Crystal	Symmetry	Case	measured	Theory	Remark	Result
trigonal Hg3Zn3S5Se	No. 156	-	-	PET-OMAD-S (machine-learned potential)	-	formation energy from the elements -0.46 eV per atom
trigonal ScLiS2	No. 156	-	-	DFT-HSE06	without LO-TO splitting	maximum zone-center phonon frequency (no LO-TO splitting) 410 cm⁻¹
cubic VRuAgZn	No. 216	-	-	optB88-vdW	-	calculated band gap 0.00 eV
monoclinic Nb2Mo2CN3	No. 10	-	-	AM05	-	DOS within ~0.2 eV of E_F 0.279 states/eV per atom
tetragonal InTaO4	No. 109	-	-	DFT-HSE06	-	calculated band gap 4.36 eV
orthorhombic Zr2AlN3	No. 71	-	-	AM05	-	calculated band gap 0.00 eV
orthorhombic perovskite BaTiO3	-	[100], [001] shear strain component = +2.25%	unstrained BaTiO3 (Amm2): highest zone-centre phonon 532 cm⁻¹ (Raman scattering)	DFT-r2SCAN	without LO-TO splitting	maximum zone-center phonon frequency (no LO-TO splitting) 554 cm⁻¹
triclinic CuPbAsO4	No. 2	-1.5% (001) biaxial strain	-	PET-OMat-S (machine-learned potential)	-	E_strain 1.688 meV per atom; avg. in-plane stress (+ = tension) -1.076 GPa
monoclinic TiIn	No. 11	-	-	DFT-PBEsol	doubtful: it relaxed to a cell whose proportions differ from the given one's by over 8%	DOS within ~0.2 eV of E_F 1.093 states/eV per atom; mean Fermi speed 2.313 10⁵ m/s; polarization-averaged intraband plasma energy 3.419 eV; product of resistivity and electron mean free path, averaged over directions 13.01 10⁻¹⁶ Ω m²
Mn2NiPt9	P-3m1	-	-	optB88-vdW	-	DOS within ~0.4 eV of E_F 1.071 states/eV per atom; spin polarisation in the vicinity of the Fermi level -0.58 %; highest spin moment of any atom 3.644 μB
monoclinic Sc3Br2ClI6	No. 8	-	-	vdW-DF3-opt2	doubtful	directionally averaged hole effective mass (harmonic mean) 1.773 mₑ
orthorhombic Cd2ThS4	No. 65	-	-	r2SCAN+D3(BJ)-ATM	-	calculated band gap 0.58 eV
orthorhombic MgYAl4	No. 71	-	-	SG4	-	volume per atom 19.4 Å³ per atom
Hf5Pt3	P-4m2	-	-	BLYP	-	DOS within ~0.2 eV of E_F 0.721 states/eV per atom
trigonal CaVZnF6	No. 149	-	-	ωB97X	-	total magnetic moment per atom 0.33 μ_B/atom
trigonal KLiZrF6	No. 149	-	-	DFT-PBEsol	without LO-TO splitting	maximum zone-center phonon frequency (no LO-TO splitting) 569 cm⁻¹